1. ordered Si0.5Ge0.5 (space group R-3m, rhombohedral), (11-20) plane strained biaxially by +3%, remaining dimensions unchanged: Tersoff (force field) (remark: without LO-TO splitting) highest zone-center phonon frequency 475 cm-1; vs experimental value: Si0.5Ge0.5 (diamond-type random alloy, Fd-3m): highest zone-centre phonon = 490 cm⁻¹ (film, 300 K, Raman scattering)
2. ordered MgBr0.5I1.5 (space group Pm, monoclinic), +3% uniaxial deformation along [010]: LDA (remark: without LO-TO splitting) highest zone-center phonon frequency 273 cm-1
3. MnOsAl (space group P4/nmm), +2% uniaxial strain along [100]: HSE06 (remark: without LO-TO splitting) highest zone-center phonon frequency 399 cm-1
4. LuNa2GaS4 (space group I-4, tetragonal), in the unit cell of LuAg2GaS4: PET-OMat-S (machine-learned potential) (remark: without LO-TO splitting) highest zone-center phonon frequency 367 cm-1
5. TiNb3C4 (space group Pm-3m, cubic): HSE06 (remark: without LO-TO splitting) highest zone-center phonon frequency 622 cm-1
6. TaRuN (space group P4/nmm, tetragonal): PBEsol (remark: without LO-TO splitting) highest zone-center phonon frequency 582 cm-1
7. MgAu2Se4 (space group I41/a, tetragonal): PBEsol (remark: without LO-TO splitting) highest zone-center phonon frequency 244 cm-1
8. SnZrCl6 (space group R-3, rhombohedral), -0.8% uniaxial deformation along [0001]: r²SCAN (remark: without LO-TO splitting) highest zone-center phonon frequency 324 cm-1